Ba₄Zn₂AsP₃ in Cm, #8
functional: PET-MAD-S 1.6+D3(BJ) (machine-learned potential)
B0: 47 GPa

Zn5SnSi in P4/mmm
functional: HSE06
mean atomic volume: 18.0 Å³ per atom

Ga₄Al₂As₅Sb in P3m1, #156
functional: PET-OMat-S (machine-learned potential)
mean atomic volume: 24.8 Å³ per atom

monoclinic AlNbO4 in C2/m, -1% biaxial strain in the (001) plane
functional: r2SCAN
distance from oxygen to the furthest atom in its first coordination sphere: 2.189 Å
perpendicular strain ε⊥ along the (001) normal: 0.634 %

CdZnS2 in R3m, -2.4% uniaxial strain along [0001], other dimensions held
functional: AM05
computed direct band gap: 1.671 eV

2H-ScCuO2 in P63/mmc, -1% uniaxial strain along [1-100]
functional: PBEsol
energy relative to the unstrained structure: 0.705 meV/atom
stress along the uniaxial loading direction (positive for tension): -1.802 GPa

CoBiS in Pmn2₁, #31, biaxially strained by +2.25% in the (010) plane
functional: HSE06
mean atomic volume: 18.6 Å³ per atom

Mg₃HgS₃Te in Pmm2, #25
functional: PET-MAD-S 1.6 (machine-learned potential)
formation energy from the elements: -1.20 eV atom⁻¹

In₆Al₂O in Fm-3m, #225
functional: r2SCAN
formation energy from the elements: -0.02 eV atom⁻¹

ordered Cd₀.₅Zn₀.₅O in I-42d, #122
functional: HSE06
computed band gap Eg: 1.48 eV

AuCd2InS4 in I-42m
functional: mTASK
conduction-band effective mass: 0.17 m₀

ScAlPAs in Cm, #8
functional: r2SCAN
formation energy from the elements: -0.86 eV atom⁻¹

Co₂NiSi₃P₆ in C2, #5
functional: r2SCAN
formation energy from the elements: -0.25 eV atom⁻¹

mercurous iodide (HgI) in Cmme, #67
functional: optB88-vdW
density of states within about 0.2 eV of the Fermi energy: 0.956 states/eV per atom
Fermi-surface average of vF: 2.743 10⁵ m/s

ordered Ge₀.₆₂₅Si₀.₃₇₅ in P-4m2, #115
functional: GFN1-xTB (tight binding)
mean atomic volume: 23.3 Å³ per atom

BeHgS₂ in Cm, #8, biaxially strained by +1.5% in the (001) plane
functional: r2SCAN
lowest q = 0 optical phonon frequency ν_opt (minus sign if imaginary): 24.01 cm⁻¹
direction-averaged optical dielectric constant: 6.676
isotropically averaged refractive index n(λ → ∞): 2.584

TaAu₅ in C2/m, #12, at 6 GPa
functional: PBEsol
computed band gap Eg: 0.00 eV

Al₃VO₄Cl₄ in Fmm2, #42, lattice parameters set to Sc₃VO₄Cl₄ values
functional: MACE-MPA-0+D3(BJ) (machine-learned potential)
lowest q = 0 optical phonon frequency ν_opt (minus sign if imaginary): 74.27 cm⁻¹

Ba₂GaSbO₆ in Fm-3m, #225
functional: PBEsol
mean atomic volume: 13.0 Å³ per atom

Nb₂V₂CN₃ in P3m1, #156
functional: RPA@r2SCAN
formation energy from the elements: -0.82 eV atom⁻¹

RaCaSe2 in R-3m, on the lattice of RaPbSe2
functional: r2SCAN
remark: without LO-TO splitting
highest phonon wavenumber at q = 0 (without LO–TO splitting): 184 cm⁻¹

Mg₂PtO₄ in Cmmm, #65
functional: r2SCAN
remark: without LO-TO splitting
highest phonon wavenumber at q = 0 (without LO–TO splitting): 597 cm⁻¹

Ti₂SSe₂Te in P3m1, #156
functional: r2SCAN
density of states within about 0.2 eV of the Fermi energy: 0.319 states/eV per atom

gallium vanadate (GaVO₄) in I-4, #82, at 6 GPa
functional: GAM
remark: without LO-TO splitting
highest phonon wavenumber at q = 0 (without LO–TO splitting): 854 cm⁻¹

ZnAl2O4 spinel in Fd-3m
functional: TASK
computed band gap Eg: 5.94 eV

tin selenide (SnSe) in P6₃mc, #186
functional: vdW-DF3-opt2
mean atomic volume: 29.0 Å³ per atom
experiment: SnSe (Fm-3m): volume = 27.27 Å³/atom (diffraction)

AgHg₂InTeSe₃ in Cm, #8
functional: MS0
formation energy from the elements: -0.30 eV atom⁻¹

Ba2AgO3 in Immm
functional: vdW-DF-cx
mean atomic volume: 17.7 Å³ per atom

NaLiAl2Te4 in I-4
functional: PBEsol
mean atomic volume: 31.7 Å³ per atom

CrB-type YGe, biaxially strained by +0.8% in the (001) plane
functional: PBEsol
computed band gap Eg: 0.00 eV
experiment: unstrained YGe (Cmcm): band gap = 0 eV (metallic, no gap)

AgAlSiSe4 in I-4
functional: PBEsol
static k value: 9.2

Sc₃SeTe₂ in Immm, #71
functional: AM05
mean atomic volume: 23.0 Å³ per atom